AM05 gives the Sr-Zn-Ag compound SrZn$_{3}$Ag$_{2}$ [P6/mmm, No. 191] a mean atomic volume of 19.1 Å3/atom.

PBEsol gives YbCu$_{2}$Si$_{2}$ (ytterbium copper silicide) [I4/mmm, No. 139] a mean atomic volume of 15.4 Å3/atom.

PBEsol gives SrCuBi [I41md] a mean atomic volume of 27.1 Å3/atom.

In the lab, unstrained BN (F-43m) shows a volume of 5.91 Å³/atom (diffraction). r2SCAN gives BN [F$\bar{4}$3m, No. 216] (under uniaxial strain of +1% in the [001] direction) a mean atomic volume of 5.9 Å3/atom.

PBEsol gives GaAl$_{2}$N$_{3}$ (gallium aluminum nitride) [I4/mmm, No. 139] (+0.8% (001) biaxial strain) a mean atomic volume of 8.7 Å3/atom.

In experiments on AgCd2GaS4 (Pmn21), the volume is 23.30 Å³/atom (293 K, diffraction). MACE-MPA-0 (machine-learned potential) gives wurtz-stannite AgCd$_{2}$GaS$_{4}$ a mean atomic volume of 24.3 Å3/atom.

r2SCAN predicts that InAl$_{3}$P$_{4}$ (indium aluminum phosphide) [P$\bar{4}$m2, No. 115] (under 1 GPa pressure) has a mean atomic volume of 21.4 Å3/atom.

HSE06 gives TaV$_{2}$MoO$_{6}$ (tantalum vanadium molybdenum oxide) [R3, No. 146] (under 5 GPa pressure) (remark: doubtful) a mean atomic volume of 10.9 Å3/atom.